PW91 run on hexagonal Ta₅HfN₆ (P6̄m2) finished: electronic DOS in a window of about ±0.4 eV centered on the Fermi energy = 0.210 states/eV per atom
DFT-LDA run on LiV2O4 (Fd-3m), -4.5% uniaxial strain along [001] finished: electronic DOS in a window of about ±0.4 eV centered on the Fermi energy = 0.677 states/eV per atom, spin polarization around the Fermi energy = 54.63 %, highest spin magnetic moment among all atomic sites = 0.962 μB
DFT (PBE) run on monoclinic NiCoPt₆Si₈ (Cm), +3% biaxial (001) strain at constant perpendicular cell length finished: electronic DOS in a window of about ±0.4 eV centered on the Fermi energy = 0.314 states/eV per atom, strain-induced change in total energy = 30.14 meV atom⁻¹, mean in-plane stress (negative in compression) = 10.05 GPa
DFT (PBEsol) run on Pt5Pd2NiSi8 (Pm), +2.4% uniaxial strain along [010], other dimensions held finished: electronic DOS in a window of about ±0.4 eV centered on the Fermi energy = 0.282 states/eV per atom
DFT (PBEsol) run on Fe3Co2Cu7 (P-4m2), at 4 GPa finished: electronic DOS in a window of about ±0.4 eV centered on the Fermi energy = 0.874 states/eV per atom, spin polarization around the Fermi energy = -62.01 %, highest spin magnetic moment among all atomic sites = 2.562 μB
DFT (PBEsol) run on tetragonal Nb₃Hf₅C₈ (P4/mmm), -0.75% equibiaxial strain in (100) finished: electronic DOS in a window of about ±0.4 eV centered on the Fermi energy = 0.246 states/eV per atom, strain-induced change in total energy = 2.602 meV atom⁻¹, mean in-plane stress (negative in compression) = -4.630 GPa
MS2 run on rhombohedral Co₉WTa₂ (R3m), +1.5% axial strain in the [0001] direction finished: electronic DOS in a window of about ±0.4 eV centered on the Fermi energy = 0.713 states/eV per atom
LAK run on ZrMn4Al8 (I4/mmm) finished: electronic DOS in a window of about ±0.4 eV centered on the Fermi energy = 0.489 states/eV per atom
revPBE run on NaVO2 (C2/m), +2.4% biaxial strain in the (100) plane finished: electronic DOS in a window of about ±0.4 eV centered on the Fermi energy = 0.568 states/eV per atom, highest spin magnetic moment among all atomic sites = 1.423 μB [measured: unstrained NaVO2 (C2/m): ordered moment 0.98 μB (powder, for V)]
AM05 run on tetragonal Cu₇Ag₂Cd₃ (P4̄m2), in the Au₃Ag₂Cu₇ lattice (remark: doubtful) finished: electronic DOS in a window of about ±0.4 eV centered on the Fermi energy = 0.302 states/eV per atom
DFT (PBE) run on Nb8CN7 (P-3m1), +3% shear strain between [1-100] and [0001] finished: electronic DOS in a window of about ±0.4 eV centered on the Fermi energy = 0.276 states/eV per atom, strain-induced change in total energy = 5.466 meV atom⁻¹, shear stress τ = 5.346 GPa
DFT-LDA run on L10 PtCo, ferromagnetic (001) sheets with alternating magnetization finished: electronic DOS in a window of about ±0.4 eV centered on the Fermi energy = 1.445 states/eV per atom, highest spin magnetic moment among all atomic sites = 1.711 μB [measured: PtCo (P4/mmm): ordered moment 1.7 μB (for Co, on a powder)]
DFT (PBE) run on tetragonal ordered Hf₀.₁₂₅Zr₀.₈₇₅N (I4/mmm), +2% axial strain in the [100] direction finished: electronic DOS in a window of about ±0.4 eV centered on the Fermi energy = 0.333 states/eV per atom, strain-induced change in total energy = 7.318 meV atom⁻¹, uniaxial normal stress (compression negative) = 9.371 GPa
vdW-DF-cx run on α-diniobium carbide (Pnma), +1.6% axial strain in the [010] direction finished: electronic DOS in a window of about ±0.4 eV centered on the Fermi energy = 0.491 states/eV per atom, strain-induced change in total energy = 4.057 meV atom⁻¹, uniaxial normal stress (compression negative) = 5.283 GPa
DFT (PBE) run on cubic NiCo₃Si₈ (Pm3̄m), -1.5% equibiaxial strain in (110) (remark: doubtful) finished: electronic DOS in a window of about ±0.4 eV centered on the Fermi energy = 0.291 states/eV per atom
DFT (r2SCAN) run on monoclinic Ni₂PdCoSi₈ (Cm), +1.6% equibiaxial strain in (001) finished: electronic DOS in a window of about ±0.4 eV centered on the Fermi energy = 0.191 states/eV per atom, strain-induced change in total energy = 4.145 meV atom⁻¹, mean in-plane stress (negative in compression) = 3.255 GPa
revPBE run on tetragonal Te₂MoO₉ (P4/mmm), in the W₂MoO₉ lattice finished: electronic DOS in a window of about ±0.4 eV centered on the Fermi energy = 0.190 states/eV per atom
DFT-LDA run on tetragonal MoRe₂O₉ (I4/mmm), I4/mmm-ordered, unlike-pair fraction 56% finished: electronic DOS in a window of about ±0.4 eV centered on the Fermi energy = 0.179 states/eV per atom, energy relative to the ordered P4/mmm structure = -9.497 meV atom⁻¹
DFT-LDA run on trigonal NbSiC₂ (P3m1), P3m1-ordered, unlike-pair fraction 25% finished: electronic DOS in a window of about ±0.4 eV centered on the Fermi energy = 0.299 states/eV per atom
WC run on monoclinic AlAuRu₃B₇ (Pm) finished: electronic DOS in a window of about ±0.4 eV centered on the Fermi energy = 0.271 states/eV per atom
DFT-LDA run on titanium aluminum carbide 312 MAX phase finished: electronic DOS in a window of about ±0.4 eV centered on the Fermi energy = 0.327 states/eV per atom
DFT (r2SCAN) run on trigonal SnW₂TaSe₃S₅ (P3m1) finished: electronic DOS in a window of about ±0.4 eV centered on the Fermi energy = 0.305 states/eV per atom
DFT-LDA run on hexagonal MoW₂NbS₈ (P6̄m2) (remark: doubtful) finished: electronic DOS in a window of about ±0.4 eV centered on the Fermi energy = 0.186 states/eV per atom
LAK run on orthorhombic ZrHf₂C₃ (Cmmm) finished: electronic DOS in a window of about ±0.4 eV centered on the Fermi energy = 0.109 states/eV per atom
DFT (PBEsol) run on rhombohedral NiCo₂RuSi₈ (R3m), -4.5% [112̄0] uniaxial strain, lateral dimensions fixed finished: electronic DOS in a window of about ±0.4 eV centered on the Fermi energy = 0.291 states/eV per atom, strain-induced change in total energy = 23.85 meV atom⁻¹, uniaxial normal stress (compression negative) = -13.14 GPa
DFT (PBEsol) run on monoclinic Cu₅In₃O₄ (Cm), external pressure of 3 GPa (remark: doubtful) finished: electronic DOS in a window of about ±0.4 eV centered on the Fermi energy = 0.189 states/eV per atom
PBEsol+SOC run on Ta3AlC2 (P63/mmc) finished: electronic DOS in a window of about ±0.4 eV centered on the Fermi energy = 0.212 states/eV per atom
DFT (PBE) run on hexagonal ordered Y₅Ge₁.₅Si₁.₅ (P6̄2m), -0.75% axial strain in the [0001] direction (remark: doubtful: the average over energy may be far from the value at the Fermi level itself, and can even change the other way) finished: electronic DOS in a window of about ±0.4 eV centered on the Fermi energy = 0.650 states/eV per atom
DFT (r2SCAN) run on Pd2Si (Pnnm), at 15 GPa finished: electronic DOS in a window of about ±0.4 eV centered on the Fermi energy = 0.299 states/eV per atom
vdW-DF-cx run on TaWTi2N4 (P3m1), +0.8% uniaxial strain along [0001] finished: electronic DOS in a window of about ±0.4 eV centered on the Fermi energy = 0.398 states/eV per atom
PW91 run on orthorhombic AuInO (Cmme), external pressure of 15 GPa finished: electronic DOS in a window of about ±0.4 eV centered on the Fermi energy = 0.147 states/eV per atom
DFT (PBE) run on In10GaSn (C2), +2.4% biaxial strain in the (001) plane, other dimensions held finished: electronic DOS in a window of about ±0.4 eV centered on the Fermi energy = 0.493 states/eV per atom, mean in-plane stress (negative in compression) = 1.644 GPa